DFT results

Within HSE06+D3, MgSn2P2 (space group R-3m) is found to have a magnetic moment of 0.00 μB/atom.
Cs2GeO3 (space group Cmcm) was studied in r2SCAN, where its volume equals 22.3 Å³/atom. As measured, Cs2GeO3 (P21/c) has a volume of 22.51 Å³/atom (diffraction).
LaB2N3 (space group P-62m) was studied in r2SCAN, where its magnetic moment equals 0.00 μB/atom.
MoO2(OH) (space group P1) was studied in r2SCAN, where its electronic permittivity equals 5.70.
KNaPdTe2 (space group Cmc21) was studied in r2SCAN, where its static dielectric constant equals 11.9.
KInO2 (space group R-3m) was studied in r2SCAN, where its volume equals 14.5 Å³/atom.
Within r2SCAN+rVV10, CsLi2BaCl5 (space group P4/mmm) (remark: without LO-TO splitting) is found to have a highest zone-center phonon of 387 cm-1.
SrMg2Pd2 (space group P4/nmm) was studied in r2SCAN, where its formation energy equals -0.54 eV/atom.
Within a learned potential, quasi-harmonic to first order, on a structure that the potential relaxed and DFT didn't, BaAu4Sn12 (space group Im-3) is found to have a thermal expansion along c at 300 K by a learned potential of 11.5 10⁻⁶/K.
Within PBE, LiMgPt2 (space group P63/mmc) is found to have a formation energy of -0.55 eV/atom.
Within r2SCAN, TlCuThSe3 (space group Cmcm) is found to have an electronic permittivity by r2SCAN of 7.75.
Within r2SCAN, β-V2O5 is found to have a density of 3.71 g/cm³, an energy above competing phases of 24 meV/atom and a cohesive energy of 5.81 eV/atom. Experiment gives V2O5 (Pmmn) a cohesive energy of 5.68 eV per atom (atomization enthalpy at 298 K, from measured heats, thermochemical cycle). Experiment gives V2O5 (orthorhombic, Pmmn) a density of 3.35 g/cm³ (theoretical density).
LuScRh2 (space group Fm-3m) was studied in phonons alone in PBEsol, at 300 K, with spin-orbit coupling, where its phonon-limited resistivity at 300 K, with spin-orbit coupling equals 4.01 μΩ cm and its mean free path of electrons at 300 K, with spin-orbit coupling equals 41.6 nm.
Within r2SCAN, KMg(SO4)F (space group P63) is found to have a magnetic moment of 0.00 μB/atom.
NaCo2As2 (space group I4/mmm) was studied in r2SCAN, where its phonon-limited resistivity at 300 K along the best direction in r2SCAN equals 26.26 μΩ cm, its ratio of the highest to the lowest resistivity by direction in r2SCAN equals 2.69, its phonon-limited resistivity at 77 K by Ziman's formula in r2SCAN equals 5.59 μΩ cm, its rise of the phonon-limited resistivity with temperature at 300 K in r2SCAN equals 0.36 % per K, its Drude lifetime of the electrons at 300 K in r2SCAN equals 12.8 fs and its plasma energy in r2SCAN equals 3.39 eV.
Rb2Si3O7 (space group R-3m) was studied in r2SCAN, where its formation energy equals -2.71 eV/atom.
ThIr2Si2 (space group I4/mmm) was studied in r2SCAN, where its formation energy equals -1.13 eV/atom.
KNa2B3O6 (space group Cc) was studied in r2SCAN, where its static dielectric constant equals 7.2.
Within r2SCAN+rVV10, SrTe2Cl (space group Cmcm) is found to have a volume of 30.2 Å³/atom.
alpha-HfF4 was studied in r2SCAN, of the electrons alone, at long wavelengths, where its refractive index equals 1.615 and its birefringence equals 0.001. In the lab, HfF4 (C2/c) shows a size of the birefringence of 0.04 (at 589 nm).
Within r2SCAN, ThCo3Ni2 (space group P6/mmm) is found to have a formation energy of -0.20 eV/atom.
Within linear response in PBEsol, Zr6TcTe2 (space group P-62m) is found to have an electron-phonon coupling λ of 0.84.
Within rev-vdW-DF2, Sr2Sb (space group I4/mmm) is found to have a calculated band gap of 0.00 eV.
BaGa2GeS6 (space group P1) was studied in r2SCAN+rVV10 (remark: without LO-TO splitting), where its highest zone-center phonon equals 407 cm-1.
Within PBEsol, LiGa2 (space group Imma) is found to have a density of 4.82 g/cm³ and a states at Fermi level of 0.23 per eV per atom.
Within r2SCAN, Ba6AuInN2 (space group P21/m) is found to have a volume of 34.5 Å³/atom.
Ga3AsS3 (space group Pmn21) was studied in r2SCAN (remark: or more), where its hole mass in the heaviest direction equals 50 mₑ.
Within r2SCAN+D4, ZrCl4 (space group Cmmm) is found to have a volume of 27.3 Å³/atom. Measurements on ZrCl4 (P2/c) find a volume of 27.82 Å³/atom (diffraction).
Within HSE06, Tl2CaO2 (space group R-3m) is found to have a calculated least direct gap of 2.40 eV.
Within HSE06, CsSrAs (space group P4/nmm) is found to have a magnetic moment of 0.00 μB/atom.
Pb2(BO3)(IO3) (space group P3) was studied in r2SCAN+rVV10, where its formation energy equals -1.25 eV/atom.
Within r2SCAN, lithium niobite (LiNbO2) is found to have a density-of-states mass of the electrons of 5.53 mₑ, an electron mass in the lightest direction of 2.08 mₑ, an electron mass in the heaviest direction of 6.85 mₑ, an electrons' distance to the next band at their edge of 0.00 eV, a density-of-states mass of the holes of 0.81 mₑ and a hole mass in the lightest direction of 0.54 mₑ.